Computed values

- Fe3Co2Ni (space group Cmmm, No. 65): PBE unit-cell edge length a 3.891 angstrom, lattice constant b 11.68 angstrom, c 3.030 angstrom
- β′-AgZn (space group Pm-3m): PBEsol unit-cell edge length a 3.118 angstrom, density 9.489 g/cm^3, average nearest-neighbor distance 2.700 angstrom, mean interatomic distance between silver and its 8 nearest neighbouring atoms 2.700 angstrom [experiment: a = 3.16 Å (β', B2, medium-temperature phase)]
- In4Ga3AlN8 (space group P-4, No. 81): PBEsol unit-cell edge length a 4.729 angstrom, c 9.416 angstrom
- InGaPSb (space group P3m1), under +2% of biaxial strain in the (0001) plane (on the ordered crystal's own axes): PBE unit-cell edge length a 4.359 angstrom, c 7.105 angstrom
- Cd3S2Se (space group P3m1, No. 156): PBE unit-cell edge length a 4.259 angstrom, c 10.45 angstrom
- ordered Al0.5Ga0.5P (space group P-4m2, No. 115), As on the P site, 1 in 16: PBEsol unit-cell edge length a 3.868 angstrom, c 5.466 angstrom, average distance from the dopant site to its 4 nearest neighbors 2.432 angstrom, volume change per atom 0.733 %
- MgMnS3 (space group R-3, No. 148), vanadium on the Mn site, 1 in 6: PBEsol unit-cell edge length a 6.066 angstrom, c 16.60 angstrom, average distance from the dopant site to its 6 nearest neighbors 2.341 angstrom, volume change per atom 0.432 %
- Sc4YN5 (space group C2/m), C substituting for N (next to 4 Sc and 2 Y), 10% C: r²SCAN unit-cell edge length a 10.79 angstrom, lattice constant b 3.252 angstrom, c 7.994 angstrom, average distance from the dopant site to its 6 nearest neighbors 2.339 angstrom, volume change per atom 1.220 %
- BiSbS3 (space group R3m): PBE+D3(BJ) unit-cell edge length a 3.949 angstrom, c 27.30 angstrom, density 5.770 g/cm^3, average nearest-neighbor distance 2.737 angstrom, average interlayer spacing 9.100 angstrom
- Hg3Zn3Se3Te2S (space group P31m, No. 157), Ga on the Zn site, 1 in 9: r²SCAN unit-cell edge length a 7.383 angstrom, c 7.007 angstrom, average distance from the dopant site to its 4 nearest neighbors 2.598 angstrom, volume change per atom 1.156 %
- ZrGeS3Se (space group P3m1, No. 156), P on the S site (site 2 of 3), 16.7% P: PBE+D3(BJ) unit-cell edge length a 3.518 angstrom, c 11.61 angstrom, average distance from the dopant site to its 3 nearest neighbors 2.619 angstrom, volume change per atom -2.281 %
- Pt2Pd2GeSi3 (space group Pm, No. 6): r²SCAN unit-cell edge length a 5.626 angstrom, lattice constant b 3.583 angstrom, c 6.066 angstrom, β angle of the conventional unit cell 90.31 deg
- Td-tungsten ditelluride, Sb on the Te site (site 4 of 4), 6.25% Sb: PBE+D3(BJ) unit-cell edge length a 3.494 angstrom, lattice constant b 6.310 angstrom, c 13.33 angstrom, average distance from the dopant site to its 3 nearest neighbors 2.809 angstrom, volume change per atom -1.161 %
- HfPtSe3Te (space group P3m1, No. 156), under -1% of biaxial strain in the (0001) plane: PBE+D3(BJ) unit-cell edge length a 3.753 angstrom, c 11.51 angstrom
- Ge4Si3C (space group Pm), Sb substituting for Ge (site 2 of 4), 25% Sb: PBE unit-cell edge length a 6.869 angstrom, lattice constant b 3.879 angstrom, c 6.578 angstrom, average distance from the dopant site to its 4 nearest neighbors 2.635 angstrom, volume change per atom 6.253 %
- LuY2Ni3Sb3 (space group P3m1, No. 156): PBE unit-cell edge length a 4.477 angstrom, c 10.96 angstrom, density 7.802 g/cm^3, average nearest-neighbor distance 2.720 angstrom, smallest interatomic separation 2.677 angstrom
- MnFe2 (space group P-3m1, No. 164): PBEsol unit-cell edge length a 3.942 angstrom, c 2.382 angstrom, density 8.633 g/cm^3, average nearest-neighbor distance 2.382 angstrom, smallest interatomic separation 2.382 angstrom
- LaAu2Si2 (space group I4/mmm, No. 139): PBE unit-cell edge length a 4.393 angstrom, c 10.27 angstrom, density 9.868 g/cm^3, average nearest-neighbor distance 2.651 angstrom, smallest interatomic separation 2.370 angstrom [experiment: a = 4.337, c = 10.18 Å (diffraction)]
- ordered Sn0.5Ge0.5O2 (space group P2/c, No. 13): r²SCAN unit-cell edge length a 4.553 angstrom, lattice constant b 5.516 angstrom, c 4.991 angstrom
- ordered Cs0.25K0.75Br (space group Im-3m, No. 229), Cl on the Br site, 1 in 16: PBE unit-cell edge length a 8.269 angstrom, average distance from the dopant site to its 8 nearest neighbors 3.532 angstrom, volume change per atom -0.816 %
- ordered GaP0.5Sb0.5 (space group P-4m2, No. 115): PBE unit-cell edge length a 4.137 angstrom, c 5.888 angstrom
- Ta2NbN3 (space group Amm2, No. 38), C on the N site (next to 4 Nb and 2 Ta), 1 in 15: PBEsol unit-cell edge length a 2.865 angstrom, lattice constant b 2.934 angstrom, c 15.25 angstrom, average distance from the dopant site to its 6 nearest neighbors 2.215 angstrom, volume change per atom 0.312 %
- thallium arsenic selenide (space group R3m, No. 160): r²SCAN unit-cell edge length a 10.08 angstrom, c 7.191 angstrom, density 7.284 g/cm^3, average nearest-neighbor distance 2.733 angstrom, average distance from Se to the nearest atom 2.402 angstrom [experiment: a = 9.87, c = 7.094 Å (single crystal), density 7.83 g/cm³]
- Mg3S2Se (space group C2/m), Br substituting for S, under +2% of biaxial strain in the (11-20) plane ({110} on the underlying cubic axes), 1 in 8: LDA unit-cell edge length a 6.523 angstrom, lattice constant b 3.706 angstrom, c 9.226 angstrom, average distance from the dopant site to its 6 nearest neighbors 2.793 angstrom, volume change per atom 1.459 %
- MnCoPt3Ni3 (space group P4mm), Fe substituting for Pt (next to 4 Co, 4 Ni and 4 Pt), 8.33% Fe: PBEsol unit-cell edge length a 3.726 angstrom, c 7.188 angstrom, average distance from the dopant site to its 12 nearest neighbors 2.582 angstrom, volume change per atom -0.851 %
- RuB2-type osmium diboride, Mn on the Os site, 1 in 8: PBEsol unit-cell edge length a 2.857 angstrom, lattice constant b 4.637 angstrom, c 4.036 angstrom, average distance from the dopant site to its 8 nearest neighbors 2.136 angstrom, volume change per atom -2.051 %
- pyrite-type palladium diarsenide, Cu on the Pd site, 1 in 8: r²SCAN unit-cell edge length a 6.021 angstrom, average distance from the dopant site to its 6 nearest neighbors 2.488 angstrom, volume change per atom -0.364 %
- WMo2 (space group P-3m1, No. 164), Zr on the W site, 25% Zr: r²SCAN unit-cell edge length a 4.500 angstrom, c 2.764 angstrom, average distance from the dopant site to its 8 nearest neighbors 2.794 angstrom, volume change per atom 2.383 %
- ordered Sn0.5Ge0.5O (space group P4/nmm, No. 129): rev-vdW-DF2 unit-cell edge length a 3.730 angstrom, c 9.223 angstrom
- ZrMoSe4 (space group P-6m2, No. 187): r²SCAN+rVV10 unit-cell edge length a 3.499 angstrom, c 13.00 angstrom
- sapphire (alumina), H on the O site, 1 in 24: PBE unit-cell edge length a 4.802 angstrom, c 13.27 angstrom, average distance from the dopant site to its 4 nearest neighbors 1.993 angstrom, volume change per atom 1.019 %
- ordered Zr0.5Ti0.5Cl3 (space group P-31m, No. 162), Se on the Cl site, 16.7% Se: PBE+D3(BJ) unit-cell edge length a 6.304 angstrom, c 6.016 angstrom, average distance from the dopant site to its 2 nearest neighbors 2.490 angstrom, volume change per atom 2.791 %